First-principles data

compound	symmetry	system	functional	remark	result	expt.
α-SnO	P4/nmm	sheet, 3 layers	MS2	-	electron affinity 4.10 eV	SnO (P4/nmm): electron affinity 3.8 eV (printed film about 4 nm thick, UPS)
α-GeSe	Pnma	2D sheet, 2-layer-thick film	r²SCAN+rVV10	-	ionization potential 4.91 eV	GeSe (orthorhombic layered, Pnma): ionisation energy 5.48 eV (XPS)
Si2GeSn	R3m	(11-20) surface, 4.1 Å film, hydrogen-capped	DFT-PBE	-	distance between the film's outermost nuclei other than H 2.194 Å; shortest distance between two atoms other than H 2.361 Å	-
ordered Ge0.5SiSn0.5C	P3m1	neutral Si-on-Ge antisite defect (site 2 of 2), 36-site supercell, all Δμ = 0 relative to the elemental phases	PET-OMAD-S (machine-learned potential)	-	formation energy -0.18 eV	-
ordered Ga0.5Al1.5O3	R3	neutral Al vacancy (site 3 of 3), 40-site supercell, all Δμ = 0 relative to the elemental phases	DFT-PBE	-	formation energy 11.61 eV	-
rhombohedral MoS2	-	2D sheet, 2-layer-thick film	rev-vdW-DF2	-	cleavage energy 0.53 J/m2	-
ScMg3	Pm-3m	(1 1 1) surface, d_slab = 7.8 Å	DFT-PBE	-	work function 3.03 eV	-
ordered Sn0.125Si0.375Ge0.5	Pm	neutral Ge-on-Si antisite defect (next to 1 Ge and 3 Si), 32-site supercell, all Δμ = 0 relative to the elemental phases	AM05	doubtful: it includes the strain energy of another functional's geometry	formation energy -0.09 eV	-
PtCrSb2	P-3m1	-	DFT-PBEsol	-	lowest optical phonon at the zone centre (negative if imaginary) 108.4 cm⁻¹	-
MgZn5S3Te3	P31m	-	DFT-PBEsol	-	volume 24.1 Å³/atom	-
ordered Ge0.25Si0.75O2	C2	neutral Si vacancy (site 2 of 2), 24 atoms per supercell	DFT (LDA)	-	net spin moment of the cell 4 μB; largest spin moment on one atom 0.788 μB	-
LaSbTe	P4/nmm	(100) surface, 4.4 Å film	DFT-PBEsol	-	ionization potential 4.80 eV	-
SnHf2S3Se3	Cm	-	PBE+D3(BJ)	-	formation energy -1.11 eV/atom	-
WTaS2Se2	P3m1	vanadium dopant on a Ta site, 1 out of 4	PBE+D3(BJ)	-	density of states within about 0.4 eV of the Fermi level 0.321 states/eV per atom; spin polarisation near the Fermi level -5.62 %; net spin moment of the cell 1.837 μB; largest spin moment on one atom 0.977 μB	-
V4SrCs2O12	P4/mmm	F dopant on an O site (2-fold site), dopant: F, 4.17%	DFT-PBE	-	net spin moment of the cell 1 μB; largest spin moment on one atom 0.256 μB	-
ordered Mg0.25Zn0.75SiO3	C2	-	PBE+D3(BJ)	-	electron effective mass 0.43 m_e	-
Al3P2As	Imm2	(0 1 0) surface, d_slab = 5.9 Å	DFT-PBEsol	doubtful: the gap is so narrow that the bands may be crossed or inverted	theoretical band gap 0.13 eV	-
monoclinic GaInO3	C2/m	(1 0 0) surface, d_slab = 6.4 Å	DFT-PBE	doubtful: it includes the strain energy of another functional's geometry	surface energy 0.33 J/m2	-
Sn5Li2	P4/mbm	(1 0 0) surface, d_slab = 15.2 Å	RPBE+D3	-	work function 3.59 eV	-
orthorhombic tridymite (SiO2)	C2221	(1 1 0) surface, d_slab = 4.4 Å	PBE+D3(BJ)	-	ionization potential 8.47 eV	SiO2 (amorphous): ionisation energy 9.4 eV
ordered Si0.5Sn0.5	R-3m	Sb dopant on a Si site, 1 out of 14	DFT-PBEsol	-	density of states within about 0.4 eV of the Fermi level 0.265 states/eV per atom	-
Mg3Zn2O5	R-3m	neutral Zn vacancy, 40-atom cell	DFT-PBE	-	theoretical widest gap near the Fermi level 3.002 eV; theoretical gap between filled and empty levels 0.000 eV	-
CrSiTe3	-	Fe dopant on a Cr site in a sheet, 1 out of 6	HSEsol	-	ionization potential 5.42 eV	-
PbO-type FeTe	-	2D sheet, 2-layer-thick film	r²SCAN+rVV10	-	magnetic moment 1.22 μB/atom	-
Ni	Fm-3m	Mn substituting for Ni, 12.5% Mn	DFT-PBE	-	density of states within about 0.4 eV of the Fermi level 1.224 states/eV per atom; spin polarisation near the Fermi level -40.88 %; net spin moment of the cell 7.624 μB; largest spin moment on one atom 3.088 μB	-
KSbS2	C2/c	(0 0 1) surface, d_slab = 14.6 Å	PBE0@PBE	-	electron affinity 2.75 eV	-
beta-PbO	Pbcm	Ag substituting for Pb, 1 in 16	DFT (LDA)	-	theoretical widest gap near the Fermi level 1.283 eV; theoretical gap between filled and empty levels 0.273 eV	undoped PbO (orthorhombic, Pbcm): band gap 2.7 eV (indirect)
cubic ZnS	-	As dopant on a S site, 1 out of 16	DFT-PBEsol	-	theoretical widest gap near the Fermi level 1.752 eV; theoretical gap between filled and empty levels 0.000 eV	ZnS (sphalerite, F-43m): band gap 3.8 eV (p-type)
VTaN	P4/nmm	(1 0 0) surface, d_slab = 6.1 Å	PET-OMat-S (machine-learned potential)	-	surface energy 2.72 J/m2	-
InSb	-	(110) slab, thickness ~9 Å, As replacing the outermost Sb atoms	HSE06@PBE	-	electron affinity 4.05 eV	-
ordered Hf0.25Ti0.5Zr0.25O2	P422	-	DFT-HSE06	doubtful: it includes the strain energy of another functional's geometry	energy of mixing from Hf3ZrO8 and Ti3ZrO8 in the P-42m structure -50.34 meV/atom	-
Ta2Mo2CN3	P3m1	neutral Mo-on-Ta antisite defect (next to 6 N), 32 atoms per supercell	DFT-PBEsol	-	density of states within about 0.4 eV of the Fermi level 0.318 states/eV per atom	-